First-principles data

1. TiVGe (P4/nmm): DFT-r2SCAN volume 15.0 Å³ per atom
2. MoIr (P4/mmm): PET-OMAD-S (machine-learned potential) volume 14.5 Å³ per atom [experimental value: MoIr (Pmma): volume 14.64 Å³/atom (diffraction)]
3. Sr3Ca3GeO8 (C2/m), (001)-plane biaxial strain: +1.5%: rigid-ion Morse (force field) volume 15.8 Å³ per atom
4. GeS2 (Ibam): rev-vdW-DF2 volume 25.8 Å³ per atom [experimental value: GeS2 (I-42d): volume 22.88 Å³/atom (diffraction)]
5. Ta5Mo2 (R-3m): r2SCAN+D3(BJ)-ATM volume 17.1 Å³ per atom
6. ordered InP0.6As0.4 (Imm2): r2SCAN+D3(BJ) volume 26.4 Å³ per atom
7. CaCdO2 (P4/mmm): DFT-HSE06 volume 13.4 Å³ per atom
8. ZnAlBS4 (I-4): B1WC volume 18.3 Å³ per atom
9. Ge3Si5 (R3m), +0.8% uniaxial strain along [0001]: PET-OMAD-S (machine-learned potential) volume 21.0 Å³ per atom
10. LuScInF7 (Amm2): DFT-r2SCAN volume 15.3 Å³ per atom
11. TaVIr2O8 (Immm), -0.5% biaxial strain in the (001) plane: HISS volume 10.5 Å³ per atom
12. V4WC4 (I4/m): SG4 volume 9.8 Å³ per atom
13. MgScCu4 (F-43m): DFT-HSE06 volume 14.8 Å³ per atom
14. TiGe (P4/mmm): DFT-r2SCAN volume 17.3 Å³ per atom
15. NbW3 (Immm), at 2 GPa: DFT-PBEsol volume 16.0 Å³ per atom
16. NaYAs2O7 (C2): WC volume 14.5 Å³ per atom
17. BaSr2CaO4 (Cmmm), (001)-plane biaxial strain: -0.8%: DFT-r2SCAN volume 17.1 Å³ per atom
18. IrPt2Al2 (P-3m1), at p = 20 GPa: DFT-HSE06 volume 13.8 Å³ per atom
19. YZrP2 (R-3m): DFT-HSE06 volume 20.1 Å³ per atom
20. BaSrMgWO6 (F-43m): DFT-PBEsol volume 12.8 Å³ per atom
21. Fr2MoCuI6 (Fm-3m), at 1 GPa: DFT-PBEsol (remark: not the ground state) volume 34.7 Å³ per atom
22. SiC (C2/m): DFT-HSE06 volume 10.7 Å³ per atom [experimental value: SiC (24-layer polytype, R3m): volume 10.37 Å³/atom (diffraction)]
23. Nb3VC2Si2 (Pm): DFT-HSE06 volume 13.2 Å³ per atom
24. LuHCl (R-3m): r2SCAN+D3(BJ) volume 16.8 Å³ per atom
25. Ga4Bi2AsSb (P3m1): DFT-HSE06 volume 28.9 Å³ per atom
26. TaMoC2 (P-6): SCAN volume 11.5 Å³ per atom
27. Pb2Sn2SeTe3 (R3m), (0001)-plane biaxial strain: -1%: MACE-MPA-0 (machine-learned potential) volume 32.6 Å³ per atom
28. Cu3Si (I4/mmm): DFT-r2SCAN volume 11.6 Å³ per atom
29. Mg3Ge2CN6 (C2/m): DFT-PBEsol (remark: doubtful: it relaxed to a cell whose proportions differ from the given one's by over 8%) volume 12.1 Å³ per atom
30. ScRhZn4 (F-43m), uniaxial strain ε = +2.4% along [001]: DFT-r2SCAN volume 14.5 Å³ per atom
31. Sr2AlNbO6 (Fm-3m): PET-MAD-S 1.6+D3(BJ) (machine-learned potential) volume 11.7 Å³ per atom
32. Hf3MoN4 (I4/mmm): DFT-HSE06 volume 11.2 Å³ per atom